DFT results

ordered Na0.5Li0.5Ta0.5Nb0.5Se3 in #146
functional: DFT (PBEsol)
formation energy from the elements: -0.71 eV/atom

ordered CuIn0.5Al0.5O2 in #164, +0.8% biaxial strain in the (0001) plane
functional: DFT (PBEsol)
V/N: 11.9 Å³/atom

ordered Ge1.5Si1.5N4 in #146, +2.25% biaxial strain in the (0001) plane
functional: DFT (PBE)
strain-induced change in total energy: 16.15 meV/atom
mean biaxial stress (tension positive): 10.54 GPa

rock-salt silver chloride in #225, +1% biaxial strain in the (001) plane
functional: GW (G0W0 from LDA)
calculated Eg: 2.28 eV
measured: unstrained AgCl (Fm-3m): band gap = 3.3 eV (approximate)

HgCdSnSe2S2 in C2, on the lattice of HgZnSnSe2S2
functional: HSE06@PBE
calculated direct gap Eg,dir: 1.462 eV

Nb2CoInS2 in Pm, +3% biaxial strain in the (001) plane
functional: SevenNet-0 (machine-learned potential)
V/N: 17.1 Å³/atom

α-germanium telluride in #160, +0.8% biaxial strain in the (11-20) plane
functional: CHGNet 0.3.0 (machine-learned potential)
remark: without LO-TO splitting
highest optical phonon frequency at Γ: 52 cm-1
measured: unstrained GeTe (rhombohedral, R3m): highest zone-centre phonon = 122 cm⁻¹ (A1 mode, Raman)

CoNi3Al4 in #6
functional: DFT (PBEsol)
avg. 1NN shell distance (Al site): 2.478 Å

B2 ruthenium aluminide, -1.2% biaxial strain in the (001) plane
functional: DFT (PBE)
V/N: 13.4 Å³/atom
measured: unstrained RuAl (Pm-3m): volume = 13.39 Å³/atom (diffraction)

ordered Cd0.25Zn0.75S0.75Se0.25 in #160, +2% biaxial strain in the (0001) plane
functional: SevenNet-0 (machine-learned potential)
strain-induced change in total energy: 6.307 meV/atom
mean biaxial stress (tension positive): 2.193 GPa

L12-ordered Au3Cu, +2% uniaxial strain along [001]
functional: EAM (force field)
lowest optical phonon frequency at Γ (imaginary shown as negative): 78.63 cm-1

ordered Sn0.75Ge0.25Se in #123
functional: r2SCAN meta-GGA
density: 5.956 g/cm^3
average nearest-neighbor distance ⟨dNN⟩: 2.904 Å
lattice parameter a: 4.181 Å
unit cell dimension c: 11.88 Å
⟨d⟩ from the Sn site to its 6 NNs: 2.972 Å

Sr2HfSnO6 in P4/m, +1% biaxial strain in the (001) plane
functional: MACE-MPA-0+D3(BJ) (machine-learned potential)
V/N: 13.8 Å³/atom

Sr2HfRuO6 in #123
functional: SevenNet-l3i5 (machine-learned potential)
remark: without LO-TO splitting
highest optical phonon frequency at Γ: 827 cm-1

PbSnO2Se in #123
functional: PET-OMat-S (machine-learned potential)
G_Hill: 45.57 GPa
VRH-averaged elastic modulus E: 116.0 GPa
elastic modulus C11: 195.7 GPa
elastic modulus C12: 93.84 GPa
elastic modulus C13: 29.03 GPa
elastic modulus C33: 118.7 GPa

Li2NiW2O8 in #2
functional: HSE06 hybrid DFT
net spin moment: 0.15 μ_B/atom